NaInO2 (sodium indate) (R-3m), on the r2SCAN structure
functional: G0W0 from r2SCAN
computed band gap: 4.23 eV
observed: band gap = 3.9 eV (powder)

rhombohedral arsenic
functional: PBE0
remark: it relaxed far from the starting structure
computed band gap: 2.26 eV
observed: As (grey amorphous): band gap = 1.2 eV (300 K)

Tl2TeI6 (P2_1/c)
functional: LAK
computed band gap: 1.82 eV
observed: optical gap = 1.47 eV (optical)

red bronze KMo3O9 (C2/m), on the r2SCAN structure
functional: evGW0
computed band gap: 1.49 eV

chalcopyrite CuInSe2 (I-42d), on the r2SCAN structure
functional: mBJ
computed band gap: 0.39 eV
observed: band gap = 1.02 eV (chalcopyrite, approximate)

CsYZnSe3 (Cmcm), on the r2SCAN+rVV10 structure
functional: TASK
computed band gap: 3.48 eV
observed: optical gap = 2.29 eV (orthorhombic, (001) face)

zinc-blende InAs (F-43m), on the r2SCAN+rVV10 structure
functional: GLLB-SC
computed band gap: 0.00 eV
observed: band gap = 0.42 eV (zinc blende)

orthorhombic gadolinium scandium oxide, on the r2SCAN structure
functional: r2SCAN with its own U and V
computed band gap: 4.86 eV

Bi3(TeO6)(BO3) (P6_3), on the r2SCAN structure
functional: HISS
computed band gap: 4.61 eV

double perovskite Ca2AlTaO6
functional: r2SCAN+D3
computed band gap: 4.79 eV

antifluorite Na2S (Fm-3m)
functional: HSE06+D3
computed band gap: 3.80 eV

wolframite-type zinc tungsten oxide, on the r2SCAN structure
functional: HSE06 with spin-orbit coupling
computed band gap: 4.41 eV

Cs5P5Se12 (P-4), on the r2SCAN+rVV10 structure
functional: r2SCANh
computed band gap: 2.25 eV
observed: optical gap = 2.17 eV (approximate, absorption edge)

TlAsS2 (P2_1/c), on the r2SCAN+rVV10 structure
functional: r2SCAN with spin-orbit coupling
computed band gap: 1.69 eV
observed: band gap = 2.25 eV (lorandite, single crystal, polarized optical spectroscopy)

CaCuP2O7 (P2_1/c)
functional: HSE06
computed band gap: 4.26 eV

marcasite-type osmium diphosphide, on the r2SCAN structure
functional: evGW0
computed band gap: 1.20 eV
observed: optical gap = 1.2 eV (ceramic, 298 K, diffuse reflectance)

corundum-type dirhodium trioxide
functional: PBE0
computed band gap: 3.33 eV
observed: optical gap = 1.22 eV (Rh2O3-I, corundum, indirect, weak transition near 830 nm, reflectance)

tetragonal zircon bismuth vanadium tetraoxide
functional: HSE06
computed band gap: 3.87 eV

FePS3 (iron thiophosphate) (C2/m)
functional: r2SCANh
computed band gap: 1.84 eV

δ-diyttrium trisulfide
functional: HSE06
computed band gap: 2.38 eV
observed: band gap = 2.58 eV (monoclinic)

CsGdHgSe3 (Cmcm), on the r2SCAN+rVV10 structure
functional: HISS
computed band gap: 2.70 eV
observed: band gap = 2.53 eV (orthorhombic, single crystal, (001) face)

inverse spinel cupric ferrite (Imma)
functional: HSEsol
computed band gap: 2.47 eV

RbSc(SeO3)2 (P6_3mc)
functional: rev-vdW-DF2
computed band gap: 4.13 eV
observed: optical gap = 4.9 eV (298 K, UV-vis diffuse reflectance)

K2ReH9 (potassium enneahydridorhenate) (P-62m), on the r2SCAN structure
functional: mTASK
computed band gap: 7.55 eV